Computed values

DFT-PBEsol gives trigonal Au5Cu in P-3m1 a ρ_0 × λ (∥ c) of 9.723 10⁻¹⁶ Ω m².
DFT-HSE06 gives trigonal TlHgRhI6 in P312 a volume of 40.6 Å³ per atom.
TASK predicts that cubic NbIrPb in F-43m has a hole effective mass (harmonic mean over directions) of 0.674 m_0.
DFT-PBEsol gives orthorhombic Co4HfNbSi4 in Cmmm (+1.6% uniaxial deformation along [100]) a DOS within ~0.2 eV of E_F of 0.504 states/eV per atom, an energy difference ΔE with respect to the unstrained lattice of 3.337 meV per atom and a uniaxial stress (+ tensile, − compressive) of 5.035 GPa.
HISS predicts that orthorhombic Si2Se in Cmcm (at a pressure of 2 GPa) (remark: doubtful) has a theoretical lowest direct band-gap energy E_dir of 0.654 eV.
rMS-RPBEl predicts that monoclinic MgZnHgO3 in P2/m (+2% strain along [001], no Poisson relaxation) has a theoretical energy gap of 1.04 eV.
Experimentally, SrGa2S4 (orthorhombic, Fddd) has a band gap of 4.4 eV. DFT-HSE06 predicts that tetragonal SrGa2S4 in I422 has a theoretical energy gap of 3.87 eV.
DFT-r2SCAN predicts that rhombohedral ordered Sc0.2In0.6Ga0.2N in R3m ((0001)-plane biaxial strain: -2.25%, cell clamped out of plane) has a theoretical lowest direct band-gap energy E_dir of 0.880 eV.
DFT-HSE06 predicts that orthorhombic PtSn4 in Ccce has a heat of formation of -0.30 eV/atom.
PET-OMat-S+D3(BJ) (machine-learned potential) predicts that monoclinic ordered BiSI0.75Cl0.25 in Cm (remark: without LO-TO splitting) has a highest Γ-point phonon frequency of 251 cm-1.
DFT (LDA) gives hexagonal Y2Ni2Te in P-6m2 a heat of formation of -0.82 eV/atom.
r2SCAN+rVV10 gives rhombohedral Te2Se in R3m (under biaxial strain of -2.4% in the (0001) plane) an energy difference ΔE with respect to the unstrained lattice of 9.520 meV per atom and a direction-averaged in-plane stress σ_ip (positive for tension) of -2.091 GPa.
DFT-PBEsol gives trigonal ScAl5N6 in P3m1 (under biaxial strain of -3% in the (0001) plane) a theoretical energy gap of 2.89 eV.
mBEEF predicts that tetragonal Zr2NiIn in P4/mmm has a volume of 18.8 Å³ per atom.
DFT-r2SCAN predicts that rhombohedral ordered Cs0.5K1.5Pb2O3 in R3 has a density ρ of 6.002 g/cm3, an average distance from each atom to its closest neighbor of 2.384 Å, a unit cell dimension a of 12.26 Å, a lattice constant c of 7.496 Å, a mean separation ⟨d⟩ between potassium and its 6 closest neighbors of 2.922 Å and a mean separation ⟨d⟩ between cesium and its 6 closest neighbors of 3.087 Å.
Experiment gives Mn2GeSe4 (Pnma) a volume of 23.35 Å³/atom (diffraction). SevenNet-l3i5 (machine-learned potential) predicts that tetragonal Mn2GeSe4 in I-42m (remark: doubtful: it relaxed to a cell whose proportions differ from the given one's by over 8%) has a volume of 27.4 Å³ per atom.
PET-OMat-S (machine-learned potential) predicts that tetragonal ordered AlSb0.5As0.5 in P-4m2 (2/2 superlattice) has a mean phonon thermal conductivity κ_ph at a temperature of 300 K of 26.05 W m⁻¹ K⁻¹, a lattice contribution to the thermal conductivity normal to the c axis at 300 K of 29.14 W m⁻¹ K⁻¹, a κ_L,c(300 K) of 19.89 W m⁻¹ K⁻¹ and an average lattice thermal conductivity of the isotopically pure crystal at 300 K of 26.36 W m⁻¹ K⁻¹.
LAK predicts that tetragonal ScAu4 in I4/m has a theoretical energy gap of 0.00 eV.
r2SCAN+SOC gives monoclinic Ta2W2Ru in C2/m a volume of 16.2 Å³ per atom.
DFT-HSE06 gives monoclinic CdSnSiO5 in C2/c (at a pressure of 16 GPa) a volume of 11.0 Å³ per atom.
DFT-PBEsol predicts that cubic SrLa2Se4 in Fd-3m has a heat of formation of -1.92 eV/atom.
PET-MAD-S 1.6+D3(BJ) (machine-learned potential) predicts that tetragonal KRbLiVTe4 in I-4 has a volume of 36.0 Å³ per atom.
DFT-HSE06 predicts that monoclinic Ba2Cu3AgO4 in C2/m has an ω_max(Γ) of the simulation cell of 612.2 cm-1 and a formation energy referenced to the I41/amd phases of BaCu2O2 and BaAg2O2 of -3.189 meV per atom.
DFT-PBEsol predicts that rhombohedral Ca3Zn3BiAs2H3 in R3 has a heat of formation of -0.59 eV/atom.